We ran PBEsol on monoclinic Al2SrO4 in P2_1/m, No. 11 and found that its B0 is 152 GPa.

When hexagonal Cu2Pt in P-62m, No. 189 is calculated with r²SCAN, the cell volume per atom is 13 Å3/atom.

When rhombohedral Ga4MgAs4Se in R3m, No. 160 is calculated with GW (G₀W₀@r²SCAN), the calculated bandgap is 1.3 eV.

When orthorhombic CsHO in Cmc2_1, No. 36 (with the lattice vectors of FrHO) is calculated with DD-r²SCANH, the calculated Eg (direct) is 7.294 eV.

We ran LDA on orthorhombic Si3Ge5 in Pmm2, No. 25 and found that its calculated Eg (direct) is 0.527 eV.

When MgZn5Se4Te2 in P3m1 is calculated with PBEsol+U, the hole effective mass (harmonic mean over directions) is 0.287 m_e.

When rhombohedral CoFe2Mn in R-3m, No. 166 is calculated with HSE06, the total magnetic moment per atom is 3.0 Bohr magnetons per atom.

We ran HISS on CdI2-type GeI2 in P-3m1, No. 164 ((0001)-plane biaxial strain: +1.5%) and found that its calculated Eg (direct) is 2.878 eV. In experiments on unstrained GeI2 (P-3m1), the band gap is 2.59 eV (optical measurement).

When monoclinic RuTa5 in C2/m, No. 12 is calculated with PBEsol, the cell volume per atom is 17 Å3/atom.

We ran PBEsol on tetragonal AlZr4Mg3 in P4/mmm, No. 123 and found that its E_form is 0.0 eV per atom.

When orthorhombic Co2MnLu2 in Immm, No. 71 (with the lattice vectors of Y2MnCo2) is calculated with PBEsol, the mean distance to the closest neighbouring atom is 2.578 angstrom and the mean Lu-site bond distance (CN = 15) is 3.103 angstrom.

We ran r²SCAN-L on Ba2SnO4 in Pbam and found that its electron band mass is 0.41 m_e.

We ran HSEsol on monoclinic HgTi2I3Br in Cm, No. 8 and found that its calculated bandgap is 0.4 eV.

When BaSrPtO3 in C2/m is calculated with vdW-DF2, the cell volume per atom is 18 Å3/atom.

When cubic RuNbP in F-43m, No. 216 is calculated with r²SCANh, the cell volume per atom is 16 Å3/atom.

When In3Ga3Sb2P4 in Cm is calculated with PBEsol, the GH is 32.72 GPa, the Hill-averaged Young's modulus is 83.42 GPa, the maximum zone-centre vibrational frequency of the computational cell is 340.9 cm-1, the ΔE_mix vs. Cm InGaP2 and Cm InGaSb2 is 40.77 meV/atom, the isotropic Poisson ratio (VRH) is 0.275 and the hardness (Vickers, empirical estimate) is 4.940 GPa.

When rhombohedral Ta4Ti in R-3m, No. 166 ((0001)-plane biaxial strain: -2.4%) is calculated with mBEEF, the calculated bandgap is 0.0 eV.

We ran PBE0 on orthorhombic ZnBe2SSe2 in Cmc2_1, No. 36 and found that its calculated Eg (direct) is 5.084 eV.

We ran LC-ωPBE on CaBeZn2S4 in P3m1 and found that its calculated Eg (direct) is 8.230 eV.

When monoclinic AgCu2C3N3S3 in Cm, No. 8 is calculated with PBEsol, the E_form is 0.2 eV per atom.

When rhombohedral InCdPSe in R3m, No. 160 is calculated with mBJ, the electron band mass is 0.13 m_e.

We ran SCAN on antiperovskite AlLa3C and found that its cell volume per atom is 28 Å3/atom.

When BaMoF6 in R-3m is calculated with HSE06, the E_form is -3.2 eV per atom.

We ran PBEsol on tetragonal Zn2Mg4GeO8 in I4/mmm, No. 139 and found that its polycrystalline shear wave velocity is 4.360 km s⁻¹ and its elastic Debye temperature θD is 668.4 K.